{"formula": "fluorite-type niobium dihydride", "sg": "No. 225", "xc": "r2SCAN, Reuss's bound at 300 K", "BR (300 K, r2SCAN) [GPa]": 170}
{"formula": "cubic MgKBO3", "sg": "No. 198", "xc": "r2SCAN, Reuss's bound at 300 K", "BR (300 K, r2SCAN) [GPa]": 56.8}
{"formula": "NaCl-type strontium monosulfide", "measured": "bulk modulus = 58 GPa", "xc": "r2SCAN, Reuss's bound at 300 K", "BR (300 K, r2SCAN) [GPa]": 50}
{"formula": "zircon-type scandium(III) phosphate", "sg": "No. 141", "xc": "r2SCAN, Reuss's bound at 300 K", "BR (300 K, r2SCAN) [GPa]": 155.5}
{"formula": "hexagonal Be3ThLa2Si3", "sg": "No. 193", "xc": "r2SCAN+rVV10, Reuss's bound at 300 K", "BR (300 K, r2SCAN) [GPa]": 91.6}
{"formula": "tetragonal LB4", "sg": "No. 110", "xc": "r2SCAN, Reuss's bound at 300 K", "BR (300 K, r2SCAN) [GPa]": 37.5}
{"formula": "cubic Mg4K4H3F9", "sg": "No. 223", "xc": "r2SCAN, Reuss's bound at 300 K", "BR (300 K, r2SCAN) [GPa]": 60.1}
{"formula": "cubic Ga3Dy", "sg": "No. 221", "xc": "r2SCAN, Reuss's bound at 300 K", "BR (300 K, r2SCAN) [GPa]": 70.1}
{"formula": "monoclinic GeSi2O6", "sg": "No. 14", "xc": "r2SCAN, Reuss's bound at 300 K", "BR (300 K, r2SCAN) [GPa]": 25.8}
{"formula": "tetragonal AlReSi", "sg": "No. 107", "xc": "r2SCAN, Reuss's bound at 300 K", "BR (300 K, r2SCAN) [GPa]": 217}
{"formula": "tetragonal magnesium thioaluminate", "sg": "No. 82", "xc": "r2SCAN, Reuss's bound at 300 K", "BR (300 K, r2SCAN) [GPa]": 43}
{"formula": "tetragonal OsThBN", "sg": "No. 129", "xc": "r2SCAN, Reuss's bound at 300 K", "BR (300 K, r2SCAN) [GPa]": 230.1}
{"formula": "3R-CuLaO2", "measured": "bulk modulus = 154 GPa (delafossite, powder, 298 K, 3rd-order Birch-Murnaghan fit, high-pressure XRD)", "xc": "r2SCAN, Reuss's bound at 300 K", "BR (300 K, r2SCAN) [GPa]": 105}
{"formula": "orthorhombic Fe2LuB6", "sg": "No. 71", "xc": "r2SCAN, Reuss's bound at 300 K", "BR (300 K, r2SCAN) [GPa]": 202}
{"formula": "Ho6WO12", "sg": "R-3", "xc": "r2SCAN, Reuss's bound at 300 K", "BR (300 K, r2SCAN) [GPa]": 157.8}
{"formula": "hexagonal Ru3TmB2", "sg": "No. 191", "xc": "r2SCAN, Reuss's bound at 300 K", "BR (300 K, r2SCAN) [GPa]": 231}
{"formula": "rhombohedral CuSr2O2Cl", "sg": "No. 166", "xc": "r2SCAN, Reuss's bound at 300 K", "BR (300 K, r2SCAN) [GPa]": 52.7}
{"formula": "BaTb2NiO5", "sg": "Immm", "xc": "r2SCAN, Reuss's bound at 300 K", "BR (300 K, r2SCAN) [GPa]": 139.9}
{"formula": "tetragonal Cu2BaSeS", "sg": "No. 107", "xc": "r2SCAN, Reuss's bound at 300 K", "BR (300 K, r2SCAN) [GPa]": 60.1}
{"formula": "TiW3", "sg": "Fm-3m", "xc": "r2SCAN, Reuss's bound at 300 K", "BR (300 K, r2SCAN) [GPa]": 256}
{"formula": "orthorhombic CoLuC2", "sg": "No. 38", "xc": "r2SCAN, Reuss's bound at 300 K", "BR (300 K, r2SCAN) [GPa]": 169.3}
{"formula": "trigonal lithium zirconium nitride", "sg": "No. 164", "xc": "r2SCAN, Reuss's bound at 300 K", "BR (300 K, r2SCAN) [GPa]": 125.7}
{"formula": "K4OBr2", "sg": "I4/mmm", "xc": "r2SCAN, Reuss's bound at 300 K", "BR (300 K, r2SCAN) [GPa]": 15}
{"formula": "orthorhombic zinc metavanadate", "sg": "No. 60", "measured": "ZnV2O6 (monoclinic ambient phase, C2/m): bulk modulus = 129 GPa (300 K, high-pressure synchrotron powder XRD)", "xc": "r2SCAN, Reuss's bound at 300 K", "BR (300 K, r2SCAN) [GPa]": 147.3}
{"formula": "trigonal Ga3Pd2Li", "sg": "No. 164", "xc": "r2SCAN, Reuss's bound at 300 K", "BR (300 K, r2SCAN) [GPa]": 101.1}
{"formula": "trigonal Zn5TmLi3", "sg": "No. 164", "xc": "r2SCAN, Reuss's bound at 300 K", "BR (300 K, r2SCAN) [GPa]": 52.4}
{"formula": "orthorhombic Zn3Tm", "sg": "No. 62", "xc": "r2SCAN, Reuss's bound at 300 K", "BR (300 K, r2SCAN) [GPa]": 81}
{"formula": "tetragonal WNbRbO6", "sg": "No. 76", "xc": "r2SCAN, Reuss's bound at 300 K", "BR (300 K, r2SCAN) [GPa]": 87.5}
{"formula": "orthorhombic Co3ErSi2", "sg": "No. 74", "xc": "r2SCAN, Reuss's bound at 300 K", "BR (300 K, r2SCAN) [GPa]": 179.7}